DFT results

As measured, CGaMn3 (Pm-3m) has a saturation moment per atom of 0.6622 μB (powder, in a saturating field, 4.2 K, high-field magnetisation). antiperovskite CGaMn<sub>3</sub> was studied in optB86b-vdW (remark: the magnetic order is undecided), where its magnetic moment equals 0.80 μB/atom.

Within r²SCAN+rVV10, the neutral Ag vacancy in monoclinic ordered AgTe<sub>1.5</sub>S<sub>0.5</sub> (Cc) is found to have a change of the net moment by a vacancy of 0.00 μB.